Formula  Symmetry  Case  Theory  Atomic volume [Å³ per atom]  experiment
KCoMn2O6  Cm  -  r2SCAN+U  13  -
orthorhombic RbNb3O2N4  Cmcm, No. 63  -  r2SCAN+rVV10  15  -
Ca2FeClF6  P4/mmm  -  r2SCAN+U  20  -
HfGeO4  I41/a  -  r2SCAN meta-GGA  10  volume 10.34 Å³/atom (diffraction)
cubic RbNbO3  Pm-3m, No. 221  -  r2SCANh  13  RbNbO3 (P-1): volume 17.27 Å³/atom (diffraction)
triclinic KNaCrO4  P-1, No. 2  treated as non-magnetic  r2SCAN meta-GGA  17  -
Pt2CrO6  Pmn21  -  r2SCAN+U  11  -
LaPdAsO6  P312  -  r2SCAN+rVV10  13  -
hexagonal CaAuAs  P6_3/mmc, No. 194  -  r2SCAN+rVV10  22  -
LuCu5S4  P21/m  -  HSE06 hybrid DFT  17  -
La2Au3Sb  Pmm2  -  r2SCAN meta-GGA  26  -
CaBeGe  P63/mmc  -  r2SCAN meta-GGA  19  -
Ta4BeB7  P-6m2  -  r2SCAN meta-GGA  9  -
hexagonal Zr5Ir3B  P6_3/mcm, No. 193  -  r2SCAN meta-GGA  18  -
orthorhombic Ba2AcNbO6  Imm2, No. 44  -  r2SCAN meta-GGA  17  -
AlHTe  I4122  -  r2SCAN meta-GGA  30  -